Simulation summary

CaTiNi2 (P4/mmm) by RPA@r²SCAN => formation energy -0.2 eV/atom
CoCuPt8 (Cmmm) by r2SCAN => average volume per atom 15 Å³/atom
W3Fe5 (P4/mmm) by MACE-MPA-0 (machine-learned potential) => average volume per atom 13 Å³/atom
In4GeS3 (I4/mmm) by PBEsol => lowest zone-centre optic mode frequency (negative when imaginary) 48.94 1/cm
Ti2MoPd (P4/mmm) by PBEsol => elastic constant C13 117.5 GPa, elastic constant C33 297.2 GPa, elastic constant C44 41.32 GPa, intraband plasma frequency ωp (isotropic average) 4.243 eV, Drude ħω_p (ab-plane component) 4.472 eV, c-axis Drude plasma frequency 3.745 eV
cubic Laves phase HfV2 by PBEsol => average volume per atom 16 Å³/atom; vs experiment: volume 16.87 Å³/atom (diffraction)
LiScAuAl (F-43m), using the LiScAuGa cell parameters by HSE06 => theoretical VBM–CBM gap 0.7 eV
CuSnF6 (P-1) by PBEsol+D3(BJ) => maximum local spin moment 0.756 Bohr magnetons